Simulation summary

compound	symmetry	case	theory	theoretical minimum direct energy gap [eV]	lab value
ordered YGa₀.₅Al₁.₅N₃	P3m1	-	PW91	1.268	-
barium titanate	Pm-3m	using the BaZrO₃ cell parameters	GW (G₀W₀@PBEsol)	2.825	unstrained BaTiO3 (Pm-3m): band gap = 3.41 eV (thermal gap from high-temperature equilibrium conductivity (above 600 C), conductivity minimum vs PO2)
ordered ZrSe₁.₅S₀.₅	Cm	+0.5% biaxial strain parallel to (100)	PBE+D3(BJ)	0.234	-
GaAlO3	Cm	-	GGA-PBEsol	3.039	GaAlO3 (alloy, R-3c): band gap = 6.45 eV (film, XPS energy-loss onset)